Simulation summary

FeCo$_{7}$ (No. 123), uniaxial strain ∥ [100]: -1.5%; EAM (force field); cell volume per atom: 11 Å^3/atom
Pt3PdGe2Si2 (Pm), +1% biaxial strain in the (001) plane; PBEsol; cell volume per atom: 16 Å^3/atom
Ag2PdPbO4 (I-4m2), at 4.5 GPa; r²SCAN; DOS within ~0.2 eV of E$_{F}$: 0.398 states/eV per atom
tetragonal ZrOS (P4/nmm); PBE; a: 3.611 Å; cell length c: 6.392 Å; density ρ: 5.550 g/cm^3; average distance from each atom to its closest neighbor: 2.384 Å; vs observed: ZrOS (cubic, P213): density = 4.87 g/cm³
Cs2Ni4O7 (P-31m); r²SCAN; largest atomic spin magnetic moment: 1.800 μ_B
Y2CoTiO6 (Fm-3m); r²SCAN; theoretical bandgap: 0.0 eV
GeSi$_{2}$ (No. 164), (0001) in-plane biaxial strain of -2.4%; r²SCAN; total energy per atom referenced to zero strain: 17.11 meV atom⁻¹; mean in-plane stress (negative in compression): -5.655 GPa
Ru$_{2}$NiCo (No. 166); PBEsol; density ρ: 11.09 g/cm^3; average distance from each atom to its closest neighbor: 2.542 Å; a: 2.585 Å; cell length c: 24.84 Å; average Co-site bond length (12 nearest neighbors): 2.558 Å
InSc$_{3}$O$_{6}$ (No. 148); PBEsol (remark: doubtful); hole effective mass (harmonic mean over directions): 1.642 m0
zirconium monoarsenide (No. 194), optimized from the NiAs prototype; PBE; density ρ: 6.555 g/cm^3; average distance from each atom to its closest neighbor: 2.764 Å; a: 3.820 Å; cell length c: 6.662 Å; shortest interatomic distance involving Zr: 2.764 Å
WTiAl$_{10}$ (No. 149); PBEsol (remark: doubtful); DOS within ~0.4 eV of E$_{F}$: 0.471 states/eV per atom
indium(III) nitride; LAK; theoretical direct gap E$_{g}$,dir: 0.254 eV; vs observed: band gap = 0.7 eV (approximate)
anatase-type ZrO2 (I41/amd), -1% biaxial strain in the (110) plane; PBEsol (remark: without LO-TO splitting); highest optical phonon frequency at Γ: 623 cm-1; vs observed: unstrained ZrO2 (monoclinic, P21/c): highest zone-centre phonon = 757 cm⁻¹ (highest Raman-active mode, Raman spectroscopy)
beta-copper monoselenide, (001) in-plane biaxial strain of +0.8%; PBEsol; cell volume per atom: 19 Å^3/atom; vs observed: unstrained CuSe (P63/mmc): volume = 19.31 Å³/atom (diffraction)
YLuAl2O6 (P-3m1), -3.6% biaxial strain in the (0001) plane; PBEsol (remark: without LO-TO splitting); highest optical phonon frequency at Γ: 801 cm-1
cobalt monogermanide (No. 221); r2SCAN+rVV10; magnetic moment per atom: 0.5 μ_B/atom
Be$_{2}$RuPt (No. 123); CHGNet 0.3.0 (machine-learned potential) (remark: without LO-TO splitting); highest optical phonon frequency at Γ: 386 cm-1
WHfS$_{3}$Te (No. 156), at 2 gigapascals; PBE+D3(BJ); theoretical bandgap: 0.0 eV
tellurium-I, uniaxial strain ∥ [0001]: +2.4%; PBE; a: 4.456 Å; cell length c: 6.114 Å; density ρ: 6.045 g/cm^3; average distance from each atom to its closest neighbor: 2.901 Å; minimum distance from Te to its nearest neighbors: 2.901 Å; maximum first-shell bond length around tellurium: 2.901 Å; vs observed: unstrained Te (A8, P3121): density = 6.23 g/cm³ (X-ray); unstrained Te (trigonal (A8), P3121): a = 4.457, c = 5.927 Å
Si$_{4}$Ge$_{3}$C (No. 215), uniaxial strain ∥ [111]: -1%; PBEsol (remark: doubtful: it includes the strain energy of another functional's geometry); total energy per atom referenced to zero strain: 0.019 meV atom⁻¹
rhodium metal; PBEsol; DOS within ~0.2 eV of E$_{F}$: 1.258 states/eV per atom; mean Fermi velocity ⟨v$_{F}$⟩: 6.247 10⁵ m/s; G$_{H}$: 171.4 GPa; Hill-averaged Young's modulus: 430.1 GPa; C11: 464.7 GPa; C12: 205.3 GPa; vs observed: shear modulus = 147 GPa (fcc), Young's modulus = 379 GPa (293 K, low reliability), C11 = 412.6 GPa (single crystal, 300 K), C12 = 194 GPa (fcc, 300 K)
TiHfNbN$_{3}$ (No. 156); SCAN; cell volume per atom: 11 Å^3/atom
GeHf2O6 (C222), at 0.5 GPa; HSE06@PBE; theoretical direct gap E$_{g}$,dir: 6.221 eV
arsenic selenide (No. 14); PBE+D3; cell volume per atom: 26 Å^3/atom; vs observed: volume = 25.93 Å³/atom (diffraction)
PtAgPb (Imma), +2.25% shear strain between [010] and [100]; PBEsol; DOS within ~0.2 eV of E$_{F}$: 0.643 states/eV per atom
TaWS$_{4}$ (No. 187), (0001) in-plane biaxial strain of +1.5%; r2SCAN+D3(BJ); DOS within ~0.2 eV of E$_{F}$: 0.400 states/eV per atom; total energy per atom referenced to zero strain: 7.464 meV atom⁻¹; mean in-plane stress (negative in compression): 4.184 GPa
galena (lead(II) sulfide), uniaxial strain ∥ [111]: +2.4%; SCAN; total energy per atom referenced to zero strain: 2.520 meV atom⁻¹; axial stress under uniaxial loading (tensile positive): 1.385 GPa
InGa2As3 (Imm2), +4.5% uniaxial strain along [001]; PBE; total energy per atom referenced to zero strain: 10.49 meV atom⁻¹; axial stress under uniaxial loading (tensile positive): 3.026 GPa
KPb2SbF2 (P-6m2), at 2 GPa; PBE; DOS within ~0.2 eV of E$_{F}$: 0.123 states/eV per atom
TiVO$_{4}$ (No. 119); PBEsol; magnetic moment per atom: 0.2 μ_B/atom
HfSiC2 (R3m), +1.5% uniaxial strain along [1-100]; r²SCAN; hole effective mass (harmonic mean over directions): 1.034 m0
In$_{4}$Ga$_{3}$AlN$_{8}$ (No. 81), (001) in-plane biaxial strain of +3%; PBEsol; a: 4.871 Å; cell length c: 9.044 Å; density ρ: 6.249 g/cm^3; average distance from each atom to its closest neighbor: 2.008 Å; minimum distance from In to its nearest neighbors: 2.150 Å; maximum first-shell bond length around indium: 2.169 Å